Simulation summary

Formula  Space group  System  experiment  Theory  Remark  Result
Bi<sub>3</sub>Te<sub>2</sub>S  P-3m1  neutral antisite S on the Bi sublattice (next to 3 S), 36-atom cell, from the pure elements  -  PBE+D3(BJ)  doubtful  E<sub>form</sub> 1.7 eV
alpha-Si3N4  P31c  C substituting for N (site 4 of 4), 1 in 16  -  r2SCAN  doubtful: it includes the strain energy of another functional's geometry  energy of substitution 3.9 eV
BaSrGa<sub>3</sub>Al  P3m1  -  -  vdW-DF  -  average DOS within approximately ±0.4 eV of the Fermi level 0.527 states/eV per atom
Y<sub>2</sub>GeSiO<sub>7</sub>  Cm  substitutional N impurity at the O site (site 5 of 5), 1 in 21  -  PBE  -  energy of substitution 5.1 eV
Al<sub>2</sub>Ge<sub>2</sub>O<sub>7</sub>  C2/c  (001) face, 13.7 Å film  -  PBE  -  electron affinity χ 4.4 eV
TaNb<sub>2</sub>CN<sub>2</sub>  Immm  -  -  LDA  -  average DOS within approximately ±0.2 eV of the Fermi level 0.419 states/eV per atom; G<sub>Hill</sub> 164.6 GPa; polycrystalline Young's modulus (Hill) 425.8 GPa; polycrystalline Poisson's ratio ν (Hill average) 0.294; longitudinal acoustic velocity (polycrystalline average) 7.262 km s⁻¹; transverse sound velocity v<sub>t</sub> of the polycrystalline aggregate 3.924 km s⁻¹
Cd<sub>2</sub>Zn<sub>2</sub>S<sub>3</sub>Se  Pm  neutral missing S atom (site 1 of 3), 32-atom cell, from the pure elements  -  r2SCAN  -  E<sub>form</sub> 2.4 eV
CaF2-type iron disilicide  -  (111) face, 15.6 Å film  bulk FeSi2 (β, Cmce): band gap = 0.85 eV (direct, approximate)  PBE  -  computed bandgap energy 0.0 eV
beta-YPS  -  substitutional Ga impurity at the Si site, 25% Ga  -  r2SCAN  -  computed maximum gap around the Fermi energy 4.986 eV; computed energy gap between occupied and unoccupied states 0.000 eV
Ba<sub>2</sub>TiNbO<sub>6</sub>  P4/mmm  substitutional Mg impurity at the Ti site, 1 in 4  -  PBE  -  unit cell dimension a 4.102 Å; c-axis length 8.191 Å; doped-site bond distance d<sub>avg</sub>, averaged over the 6 nearest neighbours 2.167 Å; per-atom volume change ΔV/V<sub>0</sub> 1.110 %
GaAl<sub>5</sub>PSb<sub>5</sub>  Pm  -  -  vdW-DF-C09  doubtful: it includes the strain energy of another functional's geometry  formation energy per atom -0.2 eV per atom
ordered CdTe<sub>0.5</sub>Se<sub>0.5</sub>  P-4m2  -  -  PBE+D3(BJ)  -  Γ-point frequency of the computational cell's topmost phonon branch 175.2 cm⁻¹; ΔH<sub>mix</sub> relative to CdTe (F-43m) and CdSe (F-43m) 12.96 meV/atom
Cd3SSeTe  P3m1  neutral Cd interstitial, 36-atom cell, from the pure elements  -  PBE  -  E<sub>form</sub> 1.4 eV
ordered Cd<sub>0.125</sub>Zn<sub>0.875</sub>S  P3m1  -  -  r2SCAN  -  unit cell dimension a 3.844 Å; c-axis length 25.31 Å
NiCu<sub>4</sub>Al<sub>5</sub>  Cm  (010) face, 6.1 Å film  -  MACE-MPA-0 (machine-learned potential)  -  surface energy σ 1.3 J m⁻²
orthorhombic platinum monosilicide  -  (001) face, 11.9 Å film  -  PET-OMat-S (machine-learned potential)  -  surface energy σ 1.4 J m⁻²
zincblende gallium mononitride  F-43m  (110) face, 6.4 Å film  bulk GaN (zincblende, F-43m): band gap = 3.28 eV  PBEsol  -  computed bandgap energy 1.6 eV
ordered InP<sub>0.8</sub>Sb<sub>0.2</sub>  R3m  (11-20) face, 4.2 Å film  -  PBEsol  -  ionization energy 5.3 eV
CrCdSTe  P3m1  -  -  PBE  -  average DOS within approximately ±0.2 eV of the Fermi level 0.554 states/eV per atom; ⟨v<sub>F</sub>⟩ 3.442 10⁵ m/s; spin polarisation near the Fermi level 2.92 %; maximum spin magnetic moment on a single atom 3.300 μB
Zn<sub>4</sub>Hf<sub>3</sub>ZrO<sub>12</sub>  R3  -  -  PBEsol  -  electron band mass 0.41 m₀
Pb4HfNbTi2O12  Amm2  -  -  PBEsol  -  volume per atom 13 Å3/atom
InGaAs2  P3m1  -  Ga0.5In0.5As (alloy, F-43m): band gap = 0.75 eV  HSE06  -  computed maximum gap around the Fermi energy 0.534 eV; computed energy gap between occupied and unoccupied states 0.534 eV
V<sub>2</sub>MnCo  P4/mmm  -  -  PBEsol  -  unit cell dimension a 2.864 Å; c-axis length 5.663 Å; crystallographic density D<sub>x</sub> 7.712 g/cm3; mean nearest-neighbor separation 2.463 Å; minimum interatomic distance 2.455 Å
ordered W<sub>0.5</sub>Mo<sub>0.5</sub>S<sub>2</sub>  P-6m2  under +3% of biaxial strain in the (0001) plane  unstrained W0.5Mo0.5S2 (alloy, P63/mmc): band gap = 1.4 eV (photoluminescence at ambient conditions)  GFN1-xTB (tight binding)  -  computed maximum gap around the Fermi energy 0.844 eV; computed energy gap between occupied and unoccupied states 0.844 eV